Computed values

| Compound | Space group | Theory | Average volume per atom [Å³ per atom] | observed |
|---|---|---|---|---|
| PdPt2Ni12 | C2/m | DFT-PBE | 12.1 | - |
| zinc blende Sn₀.₅Ge₀.₅ | - | DFT-PBE | 30.5 | - |
| cubic ordered Mg₀.₂₅Cd₀.₇₅O | P4̄3m | RPBE | 16.3 | - |
| trigonal In₂O₃ | P3₁21 | AM05 | 12.5 | In2O3 (R-3c): volume = 12.61 Å³/atom (diffraction) |
| SnSi4C2Ge3 | Cm | DFT-PBEsol | 17.4 | - |
| hexagonal HfN | P6₃/mmc | CHGNet 0.3.0 (machine-learned potential) | 11.7 | HfN (Fm-3m): volume = 11.53 Å³/atom (diffraction) |
| 9R-SZn | - | Stillinger-Weber (force field) | 19.7 | SZn (4-layer polytype, P63mc): volume = 19.81 Å³/atom (diffraction) |
| HfTe2 | Fd-3m | DFT-r2SCAN | 32.0 | - |